When niobium phosphide (1 1 0) in I4<sub>1</sub>md, tetragonal (3.5 Å thick) is calculated with hybrid DFT (HSE06), the work function is 4.09 eV. When HfZrTi<sub>2</sub>N<sub>4</sub> (1 0 0) in I4/mmm, tetragonal (6.6 Å thick) is calculated with DFT (PBEsol), the work function is 2.51 eV. We ran DFT (r2SCAN) on Ru<sub>2</sub>CoAl<sub>3</sub> (1 0 0) in Cmmm, orthorhombic (4.1 Å thick) and found that its work function is 4.76 eV. We ran DFT (LDA) on VMoN<sub>2</sub> (10-10) in P6<sub>3</sub>/mmc, hexagonal (7.3 Å thick) and found that its work function is 5.09 eV. When As<sub>S</sub> (4-fold site) in a sheet of SrBiS<sub>2</sub>F (25% As doping) is calculated with WC (remark: doubtful), the work function is 5.28 eV. We ran DFT (r2SCAN) on Ti<sub>2</sub>VN<sub>3</sub> (0 0 1) in I4/mmm, tetragonal (12.5 Å thick) and found that its work function is 3.02 eV. When a (100) slab of CoNiSi<sub>4</sub> (around 8 Å thick, {110} surface in the parent cubic setting) is calculated with DFT (LDA), the work function is 5.16 eV. When the (11-20) surface of Ni2SeS in P-6m2 (3.6 Å film) is calculated with DFT (PBE), the work function is 4.84 eV. We ran vdW-DF-cx on the (001) surface of Ni3Al4 in C2/m (13.5 Å film) and found that its work function is 4.22 eV. When a free-standing 2D crystal of 3R-tantalum disulfide (3-layer-thick film) is calculated with rSCAN, the work function is 6.13 eV. In the lab, TaS2 (P63/mmc) shows a work function of 5.6 eV. We ran optB88-vdW on T′-lanthanum cuprate (1 0 0) (7.9 Å thick) and found that its work function is 4.79 eV. When TiAsTe (1 0 0) in Immm, orthorhombic (5.3 Å thick) is calculated with DFT (LDA), the work function is 4.43 eV. When PdCoO<sub>2</sub> delafossite (11-20) (5.6 Å thick) is calculated with DFT (PBEsol), the work function is 4.80 eV. Experimentally, PdCoO2 (R-3m) has a work function of 7.8 eV (single crystal, (0001) face, scanning tunnelling microscopy). We ran rVV10 on a free-standing 2D crystal of WSTe in R3m, rhombohedral (2-layer-thick film) (remark: doubtful) and found that its work function is 3.13 eV. We ran r²SCAN+rVV10 on a free-standing 2D crystal of MoReS<sub>4</sub> in C2/m, monoclinic (2-layer-thick film) and found that its work function is 4.56 eV. When HfTa<sub>2</sub>Mo<sub>2</sub>C<sub>5</sub> (1 1 0) in C2/m, monoclinic (5.9 Å thick) is calculated with DFT (PBE), the work function is 3.87 eV. When ordered CdS<sub>0.5</sub>Se<sub>0.5</sub> (11-20) in R-3m, rhombohedral (5.9 Å thick) is calculated with DFT (r2SCAN), the work function is 5.03 eV. When LaCuAl<sub>3</sub> (1 0 0) in I4mm, tetragonal (6.4 Å thick) is calculated with DFT (r2SCAN), the work function is 3.84 eV. We ran DFT (LDA) on a free-standing 2D crystal of HfSnSe<sub>4</sub> in P2/m, monoclinic (1 layer thick) and found that its work function is 6.15 eV. When the (11-20) surface of AgAl in R-3m (4.4 Å film) is calculated with optB88-vdW, the work function is 4.68 eV. We ran DFT (r2SCAN) on a free-standing 2D crystal of TiCrS<sub>4</sub> in P2/m, monoclinic (1 layer thick) and found that its work function is 6.35 eV. When NbTiO<sub>4</sub> (1 0 0) in I-4m2, tetragonal (7.8 Å thick) is calculated with DFT (PBE), the work function is 3.77 eV. We ran DFT (PBE) on the (110) surface of CsCl-type RuSi in Pm-3m (10.4 Å film) and found that its work function is 4.90 eV. We ran DFT (PBE) on the (11-20) surface of Fe5Ni in R-3m (5.8 Å film) and found that its work function is 4.33 eV. We ran DFT (PBE) on a (111) slab of gold (approx. thickness 12 Å, Ni instead of the outermost Au) and found that its work function is 4.76 eV. When the (100) surface of ZrTiSi2 in P21/m (10.3 Å film) is calculated with DFT (LDA), the work function is 3.92 eV. When triiron silicide (1 1 0) in Fm-3m, cubic (5.9 Å thick) is calculated with DFT (PBEsol), the work function is 4.92 eV. We ran DFT (PBE) on the (10-10) surface of TaTiB2 in R-3m (3.7 Å film) and found that its work function is 3.30 eV. We ran PW91 on ordered Zr<sub>0.6</sub>Ti<sub>0.4</sub>C (0 1 0) in C2/m, monoclinic (9.2 Å thick) and found that its work function is 4.04 eV. We ran DFT (PBE) on Ga<sub>3</sub>As<sub>2</sub>Bi (1 0 0) in I-4m2, tetragonal (6.3 Å thick) and found that its work function is 4.43 eV. When B2 PdAl (1 1 0) in Pm-3m, cubic (8.7 Å thick) is calculated with RPBE, the work function is 4.65 eV. We ran PBE+D3(BJ) on a free-standing 2D crystal of HfVSe<sub>4</sub> in P2/m, monoclinic (2-layer-thick film) and found that its work function is 5.37 eV.